When trigonal Co10NiIr (No. 156) is calculated with WC, the density of states within about 0.4 eV of the Fermi level is 1.056 states/eV per atom, the spin polarisation near the Fermi level is -46.18 % and the largest spin moment on one atom is 1.754 μB.
We ran DFT (PBEsol) on tetragonal EuBi3 (No. 123) (fixed EuSn3 cell) and found that its density of states within about 0.4 eV of the Fermi level is 0.883 states/eV per atom and its largest spin moment on one atom is 6.740 μB.
When simple cubic Sn (optimized from Pm-3m input geometry) is calculated with DFT-LDA, the density of states within about 0.4 eV of the Fermi level is 0.551 states/eV per atom.
We ran r2SCAN meta-GGA on rhombohedral CoNiSi4 (No. 166) (-2.4% strain along [0001], no Poisson relaxation) and found that its density of states within about 0.4 eV of the Fermi level is 0.180 states/eV per atom.
When Ag2Nb3S6Te (Amm2) (+1.5% biaxial strain in the (001) plane) is calculated with DFT (PBEsol), the density of states within about 0.4 eV of the Fermi level is 0.382 states/eV per atom, the energy relative to the unstrained cell is 5.161 meV/atom and the mean in-plane stress, positive in tension is 3.043 GPa.
When monoclinic LuLa4Sc3Si4 (No. 12) is calculated with DFT (PBEsol), the density of states within about 0.4 eV of the Fermi level is 1.090 states/eV per atom.
We ran LAK on cubic SnTe2 (No. 227) and found that its density of states within about 0.4 eV of the Fermi level is 0.517 states/eV per atom.
When cubic SiSb2 (No. 205) is calculated with DFT (PBEsol), the density of states within about 0.4 eV of the Fermi level is 0.412 states/eV per atom.
When trigonal Sn2Si4C5Ge (No. 156) (biaxially strained by +3.6% in the (10-10) plane) is calculated with DFT (PBEsol), the density of states within about 0.4 eV of the Fermi level is 0.180 states/eV per atom, the energy relative to the unstrained cell is 32.41 meV/atom and the mean in-plane stress, positive in tension is 10.37 GPa.
We ran r2SCAN meta-GGA on Na2V3S6Te (P-62m) (+1.12% shear strain between [0001] and [1-100]) and found that its density of states within about 0.4 eV of the Fermi level is 0.417 states/eV per atom, its energy relative to the unstrained cell is 0.073 meV/atom and its shear stress is 0.110 GPa.
When cubic RbTe2O6 (No. 227) (fixed KTe2O6 cell) is calculated with DFT (PBE), the density of states within about 0.4 eV of the Fermi level is 0.075 states/eV per atom.
When cubic Mo4AlS8 (No. 216) (biaxially strained by +0.75% in the (001) plane) is calculated with DFT (PBE) (remark: doubtful: the average over energy may be far from the value at the Fermi level itself, and can even change the other way), the density of states within about 0.4 eV of the Fermi level is 0.373 states/eV per atom.
When monoclinic RuCo4Si10 (No. 12) is calculated with WC, the density of states within about 0.4 eV of the Fermi level is 0.333 states/eV per atom.
When hexagonal W4Mo3N7 (No. 187) (biaxially strained by +2.4% in the (11-20) plane) is calculated with DFT (PBE), the density of states within about 0.4 eV of the Fermi level is 0.582 states/eV per atom.
When tetragonal NaGaTe2 (No. 140) (fixed AgGaTe2 cell) is calculated with DFT (PBEsol) (remark: doubtful), the density of states within about 0.4 eV of the Fermi level is 0.287 states/eV per atom.
When cubic Li4CoF7 (No. 216) is calculated with r2SCAN meta-GGA (remark: doubtful), the density of states within about 0.4 eV of the Fermi level is 0.320 states/eV per atom and the spin polarisation near the Fermi level is -100 %.
We ran vdW-DF-cx on Ta4WTiC6 (C2/m) and found that its density of states within about 0.4 eV of the Fermi level is 0.326 states/eV per atom.
When hexagonal Na5LiSe6 (No. 189) (under an applied pressure of 1.5 GPa) is calculated with DFT-LDA, the density of states within about 0.4 eV of the Fermi level is 0.366 states/eV per atom.
When monoclinic Zr2Sn3Se10 (No. 12) is calculated with DFT-LDA (remark: doubtful), the density of states within about 0.4 eV of the Fermi level is 0.255 states/eV per atom.
We ran r2SCAN meta-GGA on tetragonal MoNb2N3 (No. 123) and found that its density of states within about 0.4 eV of the Fermi level is 0.504 states/eV per atom.
We ran DFT (PBEsol) on cubic CsW2S6 (No. 227) (remark: doubtful) and found that its density of states within about 0.4 eV of the Fermi level is 0.473 states/eV per atom.
When orthorhombic TaMo2ReS8 (No. 25) (biaxially strained by -1.5% in the (010) plane) is calculated with vdW-DF-C09, the density of states within about 0.4 eV of the Fermi level is 0.390 states/eV per atom.
When monoclinic TiPtPd2Ge2 (No. 10) is calculated with DFT (PBE), the density of states within about 0.4 eV of the Fermi level is 0.670 states/eV per atom.
We ran r2SCAN meta-GGA on rhombohedral WNb2Mo3Co7 (No. 160) and found that its density of states within about 0.4 eV of the Fermi level is 1.014 states/eV per atom, its spin polarisation near the Fermi level is -23.92 % and its largest spin moment on one atom is 1.905 μB.
When triclinic HfTi5N6 (No. 2) (biaxially strained by +2.4% in the (100) plane) is calculated with r²SCAN+SOC, the density of states within about 0.4 eV of the Fermi level is 0.402 states/eV per atom.
Measurements on unstrained Fe (γ, Fm-3m) find an ordered moment of 0.7 μB (for Fe, neutron diffraction). We ran DFT-LDA on Fe (I4/mmm) (-0.8% uniaxial strain along [100]) and found that its density of states within about 0.4 eV of the Fermi level is 1.274 states/eV per atom, its largest spin moment on one atom is 1.414 μB, its energy relative to the unstrained cell is 0.803 meV/atom and its uniaxial stress, positive in tension is -4.738 GPa.
We ran DFT-LDA on monoclinic ordered Ta0.5Nb0.5VN2 (No. 6) (-0.75% strain applied along the [100] axis) and found that its density of states within about 0.4 eV of the Fermi level is 0.178 states/eV per atom.
When ZrTa2C3 (C2/m) (C2/m order) is calculated with DFT (PBEsol), the density of states within about 0.4 eV of the Fermi level is 0.290 states/eV per atom.
We ran DFT-LDA on tetragonal LaB12Si (No. 123) and found that its density of states within about 0.4 eV of the Fermi level is 0.142 states/eV per atom.
When CoNi3Si8 (P4/mmm) is calculated with DFT (PBE), the density of states within about 0.4 eV of the Fermi level is 0.210 states/eV per atom.
In the lab, HfMn6Sn6 (P6/mmm) shows an ordered moment of 2.18 μB (for Mn, at 2 K, by neutron diffraction). We ran DFT (PBE) on HfMn6Sn6 (P6/mmm) (spins alternating (0001) planes) and found that its density of states within about 0.4 eV of the Fermi level is 0.683 states/eV per atom, its largest spin moment on one atom is 2.458 μB and its energy relative to the ferromagnetic start is 35.19 meV per Mn atom.
We ran DFT (PBEsol) on monoclinic Mn2PCl (No. 8) and found that its density of states within about 0.4 eV of the Fermi level is 0.659 states/eV per atom and its largest spin moment on one atom is 3.179 μB.